monoclinic HfO2 (space group P21/c), W on Hf's site by G0W0 from r2SCAN + r2SCAN relaxation energies (remark: spin-orbit coupling matters here, and is left out; less sure for a partly filled d or f shell; the host's gap may be too narrow; not converged with the cell's size; not checked against measurements) -> transition level above valence band (+2/+1) 2.83 eV
initially bare amorphous InGaZnO$_4$ surface at an adsorbed HF coverage of 7.7 nm⁻², removal of one surface atom as InF3(g), 1.16 nm² cell by rev-vdW-DF2//r2SCAN+rVV10 (remark: not checked against measurements; a rebuilt layer, which a real surface needn't reach; an upper bound; one patch of a glass that a learned potential made) -> removal energy (at the easiest site found, with any ligands taken from the surface) 4.15 eV
LiIr (space group P-6m2) by DFT-r2SCAN -> lattice constant a 2.6487 Å, lattice constant c 4.3648 Å; vs experimental value: a = 2.649, c = 4.397 Å (diffraction)
a-Ga-Zn-O (cation ratio Ga:Zn = 5:1), Zn atom (bonded to 5 O; 3.54 Å from the defect) at an O vacancy (charge +2; the missing O was bonded to 2 Ga and 2 Zn; nearest metals Ga at 2.2 Å, Ga at 2.4 Å, Zn at 2.5 Å, Zn at 2.7 Å and Ga at 3.0 Å) by DFT-r2SCAN (remark: not checked against measurements; a learned potential made the glass; includes a lasting rearrangement of the glass; without the cell's charged background, about 0.2 eV higher per unit of positive charge; with the core hole its sign may differ) -> initial-state Zn 1s binding-energy shift (relative to its element's mean in the defect-free film) 0.36 eV, initial-state Zn 1s binding-energy shift (relative to the same atom without the defect) 0.25 eV
gaseous SeO2Cl⁻, singlet, anion of: chlorodioxoselenium by ωB97X-D3(BJ) -> Hirshfeld charge on the Se atom 0.37 e, Hirshfeld charge on each O atom -0.46 e, Hirshfeld charge on the Cl atom -0.44 e
CaF2-type CoSi$_2$, W–vacancy pair moving on the Co sublattice, path: the lowest for long-range travel by DFT-r2SCAN (remark: not checked against measurements) -> lowest principal value of the saddle's elastic dipole less the ground state's orientation average (positive if it expands the crystal) -1.0 eV, middle principal value of the saddle's elastic dipole less the ground state's orientation average (positive if it expands the crystal) 7.9 eV, highest principal value of the saddle's elastic dipole less the ground state's orientation average (positive if it expands the crystal) 14.7 eV
InGaZnO4 (R3m) with La on 25% of the Zn sites (3.1×10²¹ cm⁻³), crystal with Ga and Zn in separate layers, periodic array of neutral dopants, at the undoped r2SCAN lattice, no spin-orbit coupling by TASK on r2SCAN geometries (remark: not checked against measurements) -> Fermi level above the conduction band edge (undoped host with as many electrons in rigid bands) 1.899 eV, density of states at the Fermi level (undoped host with as many electrons in rigid bands) 3.3e+21 per eV per cm³
a-SiO$_2$ (4.1 OH/nm²), reaction [CH3O3S]* + HfCl4 → Cl* + [CH3O3S]HfCl3 at a full inhibitor layer of methanesulfonic acid (bound by MeSO3H + OH* → CH3SO3* + H2O; 3.4 per nm²), 1.45 nm² cell, gas at 10 Pa by transition-state theory on rev-vdW-DF2//r2SCAN+rVV10 (remark: not checked against measurements; one patch of a glass that a learned potential made; the slab has a lower form; with estimated vibrations) -> log10 of the net rate per site in s⁻¹, ignoring competing reactions (150 °C) -5.8, log10 of the net rate per site in s⁻¹, ignoring competing reactions (250 °C) -5.0, log10 of the net rate per site in s⁻¹, ignoring competing reactions (350 °C) -4.5
MoP (space group P$\bar{6}$m2), unsupported 1.68-nm-thick nanosheet with (10$\bar{1}$0) faces, made, 12 atomic layers, unlike faces with the top one P-terminated by DFT-r2SCAN -> relaxed interlayer spacing (layers 1 and 2 from the top) 1.033 Å, relaxed interlayer spacing (layers 2 and 3 from the top) 1.820 Å, relaxed interlayer spacing (layers 3 and 4 from the top) 0.929 Å
Si-Si bond-breaking attack of OH⁻(aq) on the Si(SiH$_3$)F$_2$-SiH$_3$ cluster model of silicon, 3 further explicit waters, etchant at 1 mol/L, an alternative to the lowest path found, associative path by ωB97M-V/C-PCM//B3LYP-D4 (remark: this method missed its lab check) -> Gibbs energy barrier at 25 °C (largest rise from the reactants or any minimum reached first) 41.7 kJ/mol
gas-phase reaction Ru(C2H5)Cp(CO) + Si(OH)(NH2)3 → RuH(OSi(NH2)3)(C2H5)Cp(CO), second reactant: a molecular model of a silanol on nitride; surface modeled: silicon nitride by PBE0-D3(BJ)//ωB97X-D3(BJ) (remark: not checked against measurements; a species has a lower, rearranged form) -> reaction enthalpy at 298 K 52.1 kJ/mol
gaseous Ga(PH3), name: (phosphine)gallium by ωB97M-V//ωB97X-D3(BJ) (remark: not checked against measurements) -> vertical ionization energy 5.43 eV, adiabatic ionization energy 5.29 eV, vertical electron affinity 0.11 eV, adiabatic electron affinity 0.23 eV, anion vertical detachment energy 0.28 eV